Calculated properties

Within LDA, Sn2GeSi (Cm) (remark: doubtful: it includes the strain energy of another functional's geometry) is found to have an energy of formation of 0.12 eV/atom.
Within PBE, Ge1 Hf1 N8 Si3 Sn1 (Pm, No. 6) (pressure: 4.5 GPa) is found to have a volume of 12.5 Å³/atom.
Pd2Si (P63/mmc) (at 3 GPa) was studied in PBE, where its lattice constant a equals 4.179 Å, its lattice constant c equals 5.625 Å, its density equals 9.406 g/cm³, its mean distance to the nearest neighbour equals 2.539 Å and its mean distance from the Pd site to its first shell of neighbours equals 2.750 Å. Experiment gives Pd2Si (P-62m) at ambient pressure a density of 9.59 g/cm³.
Within r2SCAN, LiTa2O5 (lithium tantalum oxide) (Pnma, No. 62) is found to have an energy of formation of -2.76 eV/atom.
CrVO4-III (uniaxial ε_[001] = -1.5%, ε_⊥ = 0) was studied in PBE (remark: doubtful), where its mean electron mass equals 2.00 m_e.
Within PBE, a sheet of Sc4Se3Te3 is found to have a hole mass (harmonic mean over directions) of 0.225 m_e.
SnSiO4 (C2) was studied in PBE+D3(BJ), where its calculated band gap equals 2.88 eV.
Within PBE, intermetallic AuNiSn2 (P-3m1, No. 164) is found to have a volume of 20.2 Å³/atom.
Within PBEsol, Hf2ZrNbO8 (hafnium zirconium niobium oxide) (Amm2, No. 38) (+3% shear, axes [001] and [010]) (remark: doubtful) is found to have a density of states within about 0.4 eV of the Fermi level of 0.302 states/eV per atom.
ZrSnO4 (Cmmm) was studied in r2SCAN+rVV10, where its volume equals 12.5 Å³/atom.
S3 Se5 Sn4 (P3m1, No. 156) was studied in LDA (remark: without LO-TO splitting), where its top optical phonon equals 294 cm-1.
Ge1 Hf2 O6 (P-3m1, No. 164) (in the Hf2ZrO6 lattice) was studied in PBEsol, where its calculated smallest direct gap equals 2.069 eV.
YRh2Si2 (I4/mmm) was studied in SCAN, where its density of states within about 0.2 eV of the Fermi level equals 0.386 states/eV per atom.
Within PBE, ZrTiO4 (zirconium titanium oxide) (I4_1/amd, No. 141) (biaxial ε_∥ = +0.5%, (100) plane) is found to have a mean electron mass of 1.25 m_e.
CuInO3 (copper indium oxide) (R3m, No. 160) ([0001] axis strained uniaxially by -1.6%) was studied in PBEsol, where its density of states within about 0.2 eV of the Fermi level equals 0.352 states/eV per atom, its energy relative to the unstrained cell equals 1.395 meV/atom and its uniaxial stress, positive in tension equals -2.632 GPa.
Within PW91, CdHgSTe (P3m1) (+2% biaxial strain in the (0001) plane) is found to have a volume of 32.1 Å³/atom.
Ge1 Si3 (R3m, No. 160) (biaxial ε_∥ = -2%, (0001) plane) was studied in PBEsol, where its lowest optical phonon at the zone centre (negative if imaginary) equals 87.45 cm⁻¹.
Within PBE, Ag1 Ge1 La3 S7 (P6_3, No. 173) (under biaxial strain of +2% in the (0001) plane, other dimensions fixed) is found to have a mean electron mass of 1.24 m_e.
Br2 Cd3 Cl2 F2 (Fmmm, No. 69) ([001] axis strained uniaxially by -1%) was studied in HSE06@PBE, where its calculated band gap equals 3.34 eV.
rutile GeO2 (P42/mnm) was studied in rev-vdW-DF2, where its calculated smallest direct gap equals 1.041 eV. Experiment gives it a band gap of 4.68 eV (rutile).
SrTiO3 (strontium titanium oxide) (P4mm, No. 99) (pressure: 20 GPa) was studied in PBEsol (remark: without LO-TO splitting), where its top optical phonon equals 650 cm-1. When SrTiO3 (cubic perovskite, Pm-3m) at ambient pressure is measured, the highest zone-centre phonon is 546 cm⁻¹ (earlier experimental reports).
Within AM05, Heusler Ru2HfSn is found to have a bulk modulus of 219 GPa.
Cs1 Ge1 I3 (P4/mbm, No. 127) was studied in r2SCAN, where its calculated smallest direct gap equals 0.592 eV. Measurements on Cs1 Ge1 I3 (R3m) find a band gap of 1.6 eV.
A nanosheet of HfZrSe4 (hafnium zirconium selenide) was studied in LDA, where its ionization energy equals 5.69 eV.
Within PBEsol, B1 In1 N1 P1 (P3m1, No. 156) (pressure: 12 GPa) is found to have a lattice constant a of 3.245 Å, a lattice constant c of 5.574 Å, a density of 5.574 g/cm³, a mean distance to the nearest neighbour of 1.781 Å, a shortest distance from N to its first shell of neighbours of 1.516 Å and a longest distance from N to its first shell of neighbours of 1.516 Å.
zircon-type TmVO4 ([110] axis strained uniaxially by -2%) was studied in PET-OMat-S (machine-learned potential), where its volume equals 13.3 Å³/atom. Experiment gives unstrained TmVO4 (I41/amd) a volume of 12.66 Å³/atom (diffraction).
Within PBE, TiCl2 (titanium chloride) (Fm-3m, No. 225) is found to have a net moment of 0.67 μB/atom.
NaAlGe (sodium aluminum germanide) (F-43m, No. 216) was studied in HSE06+D3(BJ), where its calculated band gap equals 0.79 eV.
Hg5 Se2 Te3 (R3m, No. 160) (biaxial ε_∥ = +2%, (001) plane) was studied in Stillinger-Weber (force field), where its lowest optical phonon at the zone centre (negative if imaginary) equals 22.40 cm⁻¹.
Ru2PdNiSi4 (Pm) was studied in SevenNet-0 (machine-learned potential) (remark: without LO-TO splitting), where its top optical phonon equals 360 cm-1.
Na2Au2PbGe (Cm) was studied in PBE, where its shortest distance from Pb to its first shell of neighbours equals 2.877 Å and its longest distance from Pb to its first shell of neighbours equals 2.932 Å.
Ga4AlAs5 (gallium aluminum arsenide) (I-4, No. 82) was studied in PBEsol, where its energy of formation equals -0.34 eV/atom.